Compound & Symmetry & Case & Theory & Result & experiment \\
\hline
CaCdO2 & R-3m, #166 & - & PBE0 & calculated smallest direct gap 4.518 eV & Cd0.5Ca0.5O (alloy, Fm-3m): optical gap = 2.83 eV \\
chalcopyrite CuGaSe2 & - & under biaxial strain of +1.5% in the (110) plane & DFT-HSE06 & calculated smallest direct gap 1.294 eV; strain energy Es 3.855 meV per atom; half-trace of the in-plane stress tensor (compression negative) 1.834 GPa & unstrained CuGaSe2 (I-42d): band gap = 1.68 eV (bulk) \\
Zn2Mg3Te5 & I-4m2 & - & DFT-HSE06 & calculated smallest direct gap 2.619 eV & - \\
ordered In0.5Al0.5Sb & R3m, #160 & with the lattice vectors of InGaSb2 & DFT-PBEsol & calculated smallest direct gap 0.373 eV & - \\
ordered Cd0.75Hg0.25S0.5Se0.5 & R3m, #160 & - & DFT-r2SCAN & calculated smallest direct gap 0.503 eV & - \\
ordered Rb2S0.5Se0.5 & R-3m, #166 & with the lattice vectors of K4SSe & DFT-HSE06 & calculated smallest direct gap 3.460 eV & - \\
LiMgO4V & Cmcm, #63 & at 2.5 GPa & DFT-HSE06 & calculated smallest direct gap 5.371 eV & LiMgO4V (Cmcm) at ambient pressure: band gap = 3.43 eV (powder, UV-Vis diffuse reflectance) \\
ordered In0.5Al0.5P0.75As0.25 & R3m, #160 & [0001] axis strained uniaxially by +2% & SCAN & calculated smallest direct gap 1.154 eV & - \\
RhScZn4 & F-43m, #216 & [001] axis strained uniaxially by +2.4% & DFT-r2SCAN & calculated smallest direct gap 0.628 eV & - \\
ordered LiBa0.5Sr0.5P & P-3m1, #164 & - & DFT-PBEsol & calculated smallest direct gap 1.050 eV & - \\
tetradymite (Bi2STe2) & R-3m, #166 & [11-20]–[0001] shear strain: +2.4% & DFT-HSE06 & calculated smallest direct gap 0.736 eV & unstrained Bi2STe2 (R-3m): band gap = 0.22 eV (polycrystal, from the Seebeck coefficient against temperature) \\
AsGa3PSb & Cm, #8 & - & DFT-r2SCAN & calculated smallest direct gap 0.762 eV & - \\
CdZnSn2As4 & I-4 & - & PBE0-1/3 & calculated smallest direct gap 1.590 eV & - \\
Cs2FrO4Ta & I-42m, #121 & - & DFT-r2SCAN & calculated smallest direct gap 3.871 eV & - \\
Na4BaBi2 & R-3m & - & PBEsol+D3(BJ) & calculated smallest direct gap 0.356 eV & - \\
ordered AlP0.6As0.4 & Cm, #8 & - & DD-RSH-CAM & calculated smallest direct gap 2.686 eV & - \\
BBaTe3 & P1, #1 & - & r2SCAN0 & calculated smallest direct gap 2.142 eV & - \\
BaF6Th & Fm-3m, #225 & - & DFT-PBEsol & calculated smallest direct gap 6.674 eV & - \\
C2SiZr & R3m, #160 & - & DFT-HSE06 & calculated smallest direct gap 1.573 eV & - \\
Rb2ZnF4 & I4/mmm & on the lattice of Rb2CdF4 & DFT-r2SCAN & calculated smallest direct gap 5.900 eV & - \\
HfN2Zn & P3m1, #156 & [0001] axis strained uniaxially by +3% & GW (G₀W₀@r2SCAN) & calculated smallest direct gap 3.295 eV & - \\
Sc2S2Se & Immm & +2% uniaxial strain along [001], other dimensions held & M06 & calculated smallest direct gap 3.287 eV & - \\
CSi & Imm2, #44 & under biaxial strain of -0.8% in the (100) plane & LC-ωPBE & calculated smallest direct gap 7.789 eV & unstrained CSi (cubic, F-43m): smallest direct gap = 6.0 eV (300 K) \\
Ag2Br2HgI2 & P1, #1 & - & HSE03+SOC & calculated smallest direct gap 1.985 eV & - \\